Simulation summary

r2SCAN predicts that hexagonal GaW4GeC2 in P-6m2, No. 187 (constrained to the V4GaGeC2 lattice) has a N(E) within ~0.2 eV of E_F of 0.447 states/eV per atom.
HSE06 predicts that tetragonal AgCu2Pd in P4/mmm, No. 123 (constrained to the PdCu2In lattice) (remark: doubtful) has a N(E) within ~0.2 eV of E_F of 0.240 states/eV per atom.
HSE06 gives tetragonal Pt5Ag2 in I4/mmm, No. 139 a N(E) within ~0.2 eV of E_F of 0.722 states/eV per atom.
r2SCAN predicts that orthorhombic Ni5Re in Cmmm, No. 65 has a N(E) within ~0.2 eV of E_F of 0.933 states/eV per atom.
HSE06 predicts that LaNiAgGa in R3m (on the lattice of LaNiCuGa) has a N(E) within ~0.2 eV of E_F of 0.578 states/eV per atom and a Fermi velocity averaged over the Fermi surface of 4.522 10⁵ m/s.
vdW-DF-C09 gives hexagonal Cu3In in P-6m2, No. 187 (remark: doubtful) a N(E) within ~0.2 eV of E_F of 0.253 states/eV per atom.
rMS-RPBEl gives cubic AlFeCo2 in Fm-3m, No. 225 (biaxially strained by -1% in the (001) plane) a N(E) within ~0.2 eV of E_F of 0.208 states/eV per atom, a Fermi velocity averaged over the Fermi surface of 7.489 10⁵ m/s, a spin polarization near the Fermi level of 97.04 % and a maximum spin magnetic moment on a single atom of 2.795 μB. As measured, CoFe0.5Al0.5 (Pm-3m) has an ordered moment of 2.68 μB (film, 10 nm, for Fe, 300 K, XMCD sum rules).
revTPSS gives hexagonal Ti4SeS in P-6m2, No. 187 (constrained to the Hf4SeS lattice) (remark: doubtful: the average over energy may be far from the value at the Fermi level itself, and can even change the other way) a N(E) within ~0.2 eV of E_F of 0.877 states/eV per atom.
PBEsol gives tetragonal Pt2Mo in I4/mmm, No. 139 (constrained to the TaPt2 lattice) (remark: doubtful: the average over energy may be far from the value at the Fermi level itself, and can even change the other way) a N(E) within ~0.2 eV of E_F of 0.809 states/eV per atom.
HSE06 gives monoclinic Sn2GeSi in Cm, No. 8 a N(E) within ~0.2 eV of E_F of 0.325 states/eV per atom.
r2SCAN-L gives hexagonal RhTiGe in P-62m, No. 189 a N(E) within ~0.2 eV of E_F of 0.948 states/eV per atom.
PBEsol gives orthorhombic Si3CSn2 in Imm2, No. 44 (biaxially strained by +1.5% in the (100) plane) a N(E) within ~0.2 eV of E_F of 0.222 states/eV per atom, an E_strain of 2.761 meV atom⁻¹ and a mean in-plane normal stress in the tension-positive convention of 1.699 GPa.
r2SCAN+SOC predicts that rhombohedral InHf2N in R-3m, No. 166 has a N(E) within ~0.2 eV of E_F of 0.351 states/eV per atom and a Fermi velocity averaged over the Fermi surface of 4.623 10⁵ m/s.
BEEF-vdW predicts that orthorhombic Sn5Ag in Cmmm, No. 65 (remark: doubtful: it relaxed to a cell whose proportions differ from the given one's by over 8%) has a N(E) within ~0.2 eV of E_F of 0.476 states/eV per atom.
HSE06 predicts that tetragonal RhRu in I41/amd, No. 141 has a N(E) within ~0.2 eV of E_F of 0.927 states/eV per atom and a Fermi velocity averaged over the Fermi surface of 5.972 10⁵ m/s.
LDA gives hexagonal SnMg7 in P-6m2, No. 187 (remark: doubtful: the k-mesh, or the interpolation on it, may be too coarse) a N(E) within ~0.2 eV of E_F of 0.471 states/eV per atom.
HSE06 predicts that Hf3C2N in P-3m1 (+3.6% shear strain between [0001] and [1-100]) has a N(E) within ~0.2 eV of E_F of 0.128 states/eV per atom, an E_strain of 10.61 meV atom⁻¹ and a stress in shear of 7.775 GPa.
r2SCAN-L predicts that NiAs-type AlAs (+2.4% equibiaxial strain in (0001), other strain components zero) has a N(E) within ~0.2 eV of E_F of 0.164 states/eV per atom, a Fermi velocity averaged over the Fermi surface of 7.114 10⁵ m/s, an E_strain of 12.20 meV atom⁻¹ and a mean in-plane normal stress in the tension-positive convention of 4.514 GPa.
r2SCAN predicts that tetragonal InAu2Zr3 in P4/mmm, No. 123 has a N(E) within ~0.2 eV of E_F of 0.850 states/eV per atom, a direction-averaged ω_p of 5.063 eV, a basal-plane Drude plasma energy ħω_p of 5.359 eV, a c-axis unscreened plasma energy of 4.411 eV, a ρ × λ (directional average) of 10.21 10⁻¹⁶ Ω m² and a product of resistivity and electron mean free path in the ab plane of 8.791 10⁻¹⁶ Ω m².
r2SCAN predicts that orthorhombic InCr2B2 in Cmmm, No. 65 (uniaxially strained by +4.5% along [010], zero transverse strain) has a N(E) within ~0.2 eV of E_F of 0.719 states/eV per atom, an E_strain of 14.40 meV atom⁻¹ and a uniaxial normal stress (compression negative) of 8.935 GPa.
SCAN+rVV10 gives tetragonal Ru2TaSi in P4/mmm, No. 123 (constrained to the WRu2Si lattice) a N(E) within ~0.2 eV of E_F of 0.636 states/eV per atom and a Fermi velocity averaged over the Fermi surface of 5.138 10⁵ m/s.
PBEsol gives cubic CuCrNb2 in Fm-3m, No. 225 a N(E) within ~0.2 eV of E_F of 0.863 states/eV per atom, a G_VRH of 39.32 GPa, a polycrystalline Young's modulus (Hill) of 110.8 GPa, a C11 of 245.3 GPa, a C12 of 182.5 GPa and a C44 of 45.70 GPa.
PBEsol predicts that rhombohedral GaIn4N3As2 in R3m, No. 160 has a N(E) within ~0.2 eV of E_F of 0.198 states/eV per atom.
r2SCAN-L predicts that rhombohedral Zr2MgC in R3m, No. 160 (constrained to the MgTi2C lattice) has a N(E) within ~0.2 eV of E_F of 0.742 states/eV per atom and a Fermi velocity averaged over the Fermi surface of 2.750 10⁵ m/s.
PBEsol predicts that tetragonal Al2RhRu2Nb in P4mm, No. 99 has a N(E) within ~0.2 eV of E_F of 0.496 states/eV per atom, a G_VRH of 90.74 GPa, a polycrystalline Young's modulus (Hill) of 239.1 GPa, a C11 of 299.1 GPa, a C12 of 143.3 GPa and a C13 of 192.1 GPa.
LDA predicts that Sc2Te3 in C2/c (at 2 GPa) has a N(E) within ~0.2 eV of E_F of 0.081 states/eV per atom.
r2SCAN gives trigonal MnW2S4Se2 in P3m1, No. 156 (remark: not the ground state) a N(E) within ~0.2 eV of E_F of 0.153 states/eV per atom, a spin polarization near the Fermi level of 81.41 % and a maximum spin magnetic moment on a single atom of 3.322 μB.
PBEsol+SOC gives tetragonal Ni3Nb2Mg in P4/mmm, No. 123 (biaxially strained by -0.8% in the (001) plane) a N(E) within ~0.2 eV of E_F of 0.683 states/eV per atom.
HSE06 predicts that tetragonal CuWTi in P4/nmm, No. 129 has a N(E) within ~0.2 eV of E_F of 0.391 states/eV per atom.
r2SCAN+rVV10 predicts that rhombohedral CrBaF6 in R-3m, No. 166 (under 12 GPa) (remark: doubtful: the run may have ended in a false, metastable or unconverged electronic or spin state) has a N(E) within ~0.2 eV of E_F of 0.598 states/eV per atom.
LDA (VWN) gives Ti2Ge in I4/mmm a N(E) within ~0.2 eV of E_F of 0.710 states/eV per atom and a Fermi velocity averaged over the Fermi surface of 2.209 10⁵ m/s.
WC gives Ni4N in Pm-3m a N(E) within ~0.2 eV of E_F of 1.661 states/eV per atom, a spin polarization near the Fermi level of -43.70 % and a maximum spin magnetic moment on a single atom of 0.645 μB.